First-principles data

Nb2CAs MAX phase in P63/mmc | PBE | bulk modulus B0 206 GPa [observed: bulk modulus = 224 GPa (295 K, synchrotron X-ray diffraction in a diamond anvil cell to 41 GPa)]
Bi2SnTe4 in R-3m | HSE06 | calculated E_gap 0.86 eV
Y2NiAl4Ge2 in I4/mmm | r2SCAN | net magnetization 0.00 Bohr magnetons per atom
Co1 S1 Sb1 in P3m1 | r2SCAN | formation energy from the elements -0.12 eV per atom
Fe1 O3 Rb2 in C2/c, pH: 14 | a Pourbaix diagram (r2SCAN+U, with tabulated energies of ions and oxides) | ΔG_pbx (pH 14, 1.23 V) 0.42 eV per atom | fraction of non-O, non-H atoms dissolved or released as gas at pH 14 and 1.23 V 67 % | volume of O-bearing solid corrosion products normalized to the volume of material consumed (pH 14, 1.23 V) 0.2
Li3CuO2(O2)2 in C2/m | PBE | formation energy from the elements -0.99 eV per atom
Au1 Cl4 Tl1 in C2/c | r2SCAN+rVV10 | D_calc 5.56 g cm⁻³ | formation energy ΔEcp relative to the most competing phases -43 meV/atom | cohesive energy Ec 2.70 eV per atom
Cu1 Ga4 Ni1 S8 in P-4 | r2SCAN | net magnetization 0.00 Bohr magnetons per atom
Cs1 Nb1 O8 P2 in C2/m | PBE | calculated E_gap 2.72 eV
Br1 Rb3 S3 Ti1 in P63 | r2SCAN+rVV10 | formation energy from the elements -1.62 eV per atom
Cu1 K2 Sb1 Se4 in C222 | r2SCAN+rVV10 | D_calc 4.49 g cm⁻³ | cohesive energy Ec 3.14 eV per atom
B2 Se4 Zn1 in I-4 | r2SCANh | average volume per atom 18.6 Å3/atom
Al2 Co1 Cu1 in Fm-3m | r2SCAN | D_calc 6.02 g cm⁻³ | formation energy ΔEcp relative to the most competing phases 64 meV/atom | cohesive energy Ec 4.29 eV per atom | total density of states (TDOS) at EF 0.38 per eV per atom
Li1 Sc1 Se2 in I-42d | r2SCAN | D_calc 3.29 g cm⁻³ | formation energy ΔEcp relative to the most competing phases 192 meV/atom | cohesive energy Ec 4.30 eV per atom
Ac1 La1 Na2 O4 in P21/m | r2SCAN | average volume per atom 17.0 Å3/atom
Ca2 Hf3 O13 Ta2 in P1 | HSE06 | calculated smallest direct band-gap energy Eg,dir 5.09 eV
BaSrAuBi in P4/nmm | r2SCAN | formation energy from the elements -1.01 eV per atom
O5 Sc2 Sr1 Yb1 in Cmcm | PBE | formation energy from the elements -3.19 eV per atom
Mn2 Na1 O3 in Immm | r2SCAN | formation energy from the elements -1.97 eV per atom
Cs2 Ga1 Na1 Sb2 in Ibam | PBE | formation energy from the elements -0.47 eV per atom
RbCuFeF7 in Cm | r2SCAN+U | D_calc 4.04 g cm⁻³ | formation energy ΔEcp relative to the most competing phases -1 meV/atom
Al1 Cs2 Ga1 H4 in Pmma | r2SCAN | formation energy from the elements -0.28 eV per atom
B1 Ti1 in R-3m | r2SCAN | elastic shear modulus 121 GPa | Young's modulus of elasticity 296 GPa [observed: B1 Ti1 (Pnma): Young's modulus = 467 GPa]
NiCu3 in Pm-3m | r2SCAN | net magnetization 0.00 Bohr magnetons per atom
Ba2 Lu1 O6 V1 in Fm-3m | r2SCAN+rVV10 | D_calc 7.30 g cm⁻³ | formation energy ΔEcp relative to the most competing phases 63 meV/atom | cohesive energy Ec 6.40 eV per atom
Al4P2Se3 in Cc | HSE06 | net magnetization 0.00 Bohr magnetons per atom
B6 Cr1 V1 W2 in Amm2, NSP calculation | r2SCAN | average volume per atom 8.8 Å3/atom
B2 C2 N1 in I41/amd | r2SCAN | average volume per atom 6.1 Å3/atom
Bi1 Cs1 Sn1 in P63mc | HSE06 | average volume per atom 44.0 Å3/atom
Hf1 N1 V1 in P4/nmm | r2SCAN | formation energy from the elements -1.37 eV per atom
Ca2 F7 Pu1 in Immm | r2SCAN | site magnetic moment (max.) 4.45 Bohr magnetons | magnetic polarization J 0.00 T | min(E_non-FM) − EFM -1 meV per magnetic atom
Co1 P1 Zr4 in I422 | r2SCAN | net magnetization 0.00 Bohr magnetons per atom